Crystal  Symmetry  Case  Theory  Remark  Result  experiment
tetragonal Cs2NaNbOF5  I4mm, No. 107  +1% [110] uniaxial strain, lateral dimensions fixed  DFT-r2SCAN  -  density of states within about 0.2 eV of the Fermi level 0.548 states/eV per atom; energy relative to the unstrained cell 0.091 meV/atom; uniaxial stress, positive in tension 0.585 GPa  -
triclinic C10H6I2N2O4  P-1, No. 2  -  rVV10  -  volume 13 Å³ per atom  -
tetragonal Y4Hf3  I4/mmm, No. 139  -  DFT-HSE06  doubtful: it relaxed to a cell whose proportions differ from the given one's by over 8%  density of states within about 0.2 eV of the Fermi level 0.974 states/eV per atom  -
cubic V7Cu  Im-3m, No. 229  -  DFT-PBEsol  -  density of states within about 0.2 eV of the Fermi level 1.256 states/eV per atom; shear modulus (Hill average) 55.74 GPa; Young's modulus (Hill average) 152.8 GPa; elastic constant C11 288.2 GPa; elastic constant C12 150.1 GPa; elastic constant C44 48.27 GPa  -
orthorhombic Mg3Y2Co2  Cmmm, No. 65  -  PET-OMat-S (machine-learned potential)  -  energy of formation -0.2 eV per atom  -
trigonal Sr3PbSn2O9  P-3m1, No. 164  -  DFT-r2SCAN  -  volume 14 Å³ per atom  -
tetragonal ordered Hf0.25Ti0.25Zr0.5TaGe  P4mm, No. 99  -  PET-MAD-S 1.6 (machine-learned potential)  -  volume 18 Å³ per atom  -
monoclinic scandium oxide fluoride  P2_1/c, No. 14  +1% (001) biaxial strain  DFT (LDA)  doubtful  hole mass (harmonic mean over directions) 1.604 m_e  -
tetragonal RuFeCoGa  P-42m, No. 111  -  MACE-MPA-0 (machine-learned potential)  -  bulk modulus 204 GPa  -
SnSe  P63mc  -  WC  doubtful: it includes the strain energy of another functional's geometry  energy relative to the I4/mmm structure 107.9 meV/atom  -
hexagonal Ti2PSn  P6_3/mmc, No. 194  -  DFT (LDA)  -  energy of formation -0.9 eV per atom  -
rhombohedral Sc6WO12  R-3, No. 148  -1.2% (0001) biaxial strain  DFT-HSE06  -  theoretical smallest direct gap 4.903 eV; energy relative to the unstrained cell 3.698 meV/atom; mean in-plane stress, positive in tension -4.124 GPa  -
orthorhombic HgPb3Se2Te2  Cmmm, No. 65  +2.4% (010) biaxial strain  vdW-DF2  -  theoretical band gap 0.0 eV  -
KVBr6  F-43m  -  DFT-PBEsol  without LO-TO splitting  top optical phonon 210 cm⁻¹  -
trigonal CsHgTlCl6  P312, No. 149  +3% [11-20] uniaxial strain, lateral dimensions fixed  HSEsol  -  theoretical band gap 3.2 eV  -
bixbyite indium sesquioxide  -  -  SevenNet-l3i5 (machine-learned potential)  -  volume 14 Å³ per atom  volume = 12.94 Å³/atom (diffraction)
In2PbCl2Br2  C2/m  -  rVV10  -  transverse speed of sound in a polycrystal 0.994 km/s; elastic Debye temperature 103.9 K  -
cubic NaCaPbNbO6  F-43m, No. 216  with the lattice vectors of NaSrPbNbO6  DFT-r2SCAN  -  theoretical smallest direct gap 2.302 eV  -
hexagonal Ti4NiGaN2  P-6m2, No. 187  -  DFT-r2SCAN  -  volume 12 Å³ per atom  -
SnGeSSe  Pm  +0.75% shear strain between [100] and [001]  GLLB-SC  -  theoretical smallest direct gap 1.014 eV  -
Mo3IrN  Pm-3m  -  vdW-DF-C09  -  density of states within about 0.2 eV of the Fermi level 0.883 states/eV per atom  -
BaTlO6I  P312  -  DFT-HSE06  -  theoretical band gap 3.4 eV  -
Ti6NbAl5  Cmmm  +0.8% biaxial strain in the (010) plane  DFT-HSE06  -  theoretical band gap 0.0 eV  -
RbCrVCl6  P-31c  +1% biaxial strain in the (0001) plane  r2SCANh  -  net moment 0.7 μB per atom  -